Calculated properties

Q: What does TPSS give for Na7LiB4O10 (P1, No. 1)?
A: The computed minimum vertical band gap is 4.111 eV.

Task: estimate the HSE06@PBE result for GeSiN2O (Cm, No. 8).
Answer: computed minimum vertical band gap 4.914 eV

Q: What does LDA give for ScInBi2O6 (R3)?
A: The computed minimum vertical band gap is 3.194 eV.

Q: What does PBE0 give for HfSnS4 (P-3m1, No. 164) ((0001)-plane biaxial strain: +1.2%)?
A: The computed minimum vertical band gap is 3.313 eV.

Task: estimate the HSE06 result for hafnium orthosilicate (HfSiO4) (P-421m, No. 113).
Answer: computed minimum vertical band gap 4.869 eV

Task: estimate the HSE06@PBE result for an ultrathin sheet of Al6TeSe3S2 (with the lattice vectors of Ga6TeSe3S2).
Answer: computed minimum vertical band gap 2.723 eV

Task: estimate the GLLB-SC result for W4Se7Te (P3m1) (-3% biaxial strain in the (0001) plane).
Answer: computed minimum vertical band gap 1.429 eV

In the lab, Y2O3 (Ia-3) shows a band gap of 5.6 eV (approximate).
Task: estimate the GW (G0W0@PBE) result for A-type yttrium(III) oxide.
Answer: computed minimum vertical band gap 6.051 eV

Task: estimate the PBE0 result for Cs2AgInF6 (Fm-3m, No. 225) (with the lattice vectors of Cs2NaInF6).
Answer: computed minimum vertical band gap 4.665 eV

As measured, unstrained ZnO (P63mc) has a band gap of 3.37 eV (powder, 10 K, photoluminescence).
Task: estimate the HSE06@PBE result for wurtzite zinc(II) oxide ((0001)-plane biaxial strain: -1.6%).
Answer: computed minimum vertical band gap 2.571 eV

In the lab, unstrained CaS (Fm-3m) shows a smallest direct gap of 5.3 eV.
Q: What does GW (G0W0@LDA) give for rocksalt calcium sulphide (Fm-3m, No. 225) (-1% [001] uniaxial strain)?
A: The computed minimum vertical band gap is 5.074 eV.

Task: estimate the revPBE+D3(BJ) result for copper zinc tin sulfide (Cu2ZnSnS4) (I-4, No. 82) (+1.5% [100] uniaxial strain).
Answer: computed minimum vertical band gap 0.365 eV

Q: What does PBEsol give for Mg6CdZnSe8 (Cmmm)?
A: The computed minimum vertical band gap is 0.289 eV.

When Al2O3 (R-3c) is measured, the band gap is 8.7 eV (hR10, ceramic, >99% purity).
Task: estimate the HSEsol result for alpha-Al2O3 (R-3c).
Answer: computed minimum vertical band gap 7.921 eV

Q: What does r2SCAN give for InGaPSb (R3m, No. 160)?
A: The computed minimum vertical band gap is 0.402 eV.

Task: estimate the LDA result for ScGa2PO7 (Cm) (+1.5% uniaxial strain along [010], other dimensions held).
Answer: computed minimum vertical band gap 4.074 eV